Calculated properties

When the Si-III(110) surface (14.1 Å film, hydrogen-capped) is calculated with PBE, the distance between the slab's top and bottom atomic planes, not counting H is 13.88 Å and the smallest separation between two non-hydrogen atoms is 2.317 Å. When a Va$_{\mathrm{C}}^{0}$ center in hexagonal Re$_{2}$C [No. 194] (24-atom cell, C-rich) is calculated with PBE, the formation energy E$_{f}$ is 1.71 eV. We ran r2SCAN on a Va$_{\mathrm{Sn}}^{0}$ center (3-fold site) in rhombohedral Sn$_{4}$As$_{3}$ [No. 166] (28-atom cell) and found that its average nearest-neighbor outward relaxation at the defect site is 0.108 Å and its maximum host-atom displacement is 0.322 Å. We ran PBEsol on the (110) surface of Mg4ZnO5 [I4/m] (4.7 Å film) and found that its specific surface energy is 1.84 J/m². When a neutral Ag vacancy in K2AgBi [Cmcm] (32-atom cell) is calculated with PBE+D3(BJ), the calculated max. energy gap near E$_{F}$ is 0.245 eV and the calculated gap between the highest occupied and lowest unoccupied levels is 0.000 eV. When HfN (Fm-3m) is measured, the band gap is 0 eV (a metal, no gap). When rock-salt HfN [Fm-3m] is calculated with WC, the calculated bandgap is 0.00 eV. When the hexagonal KCaCO$_{3}$F(11$\bar{2}$0) surface [No. 187] (5.2 Å film) is calculated with r2SCAN, the specific surface energy is 0.52 J/m². In the lab, bulk In2S3 (β, tetragonal, spinel type, I41/amd) shows a smallest direct gap of 2.03 eV. We ran PBE0@PBE on the (0001) surface of In2S3 [R-3c] (11.7 Å film) and found that its calculated smallest valence-to-conduction band gap at the same k-point is 2.389 eV. When the (11-20) surface of FeNiCu [P3m1] (3.7 Å film) is calculated with PBEsol, the average nearest-neighbour interatomic distance is 2.364 Å, the slab thickness between the outermost nuclei is 2.423 Å and the smallest interatomic separation is 2.262 Å. When a Ga$_{\mathrm{i}}^{0}$ center in trigonal Ga$_{2}$AlP$_{2}$As [No. 156] (24-atom cell, from the pure elements) is calculated with PET-OMat-S+D3(BJ) (machine-learned potential), the formation energy E$_{f}$ is 2.93 eV. We ran PBE on a (110) thin film of HfNiSi (about 10 Å thick (on the ordered crystal's own axes), with Pd for the outermost Hf) and found that its calculated bandgap is 0.00 eV. We ran PW91 on the monoclinic ordered TiSi$_{0.5}$Ge$_{0.5}$(010) surface [No. 12] (3.6 Å film) and found that its workfunction is 3.82 eV.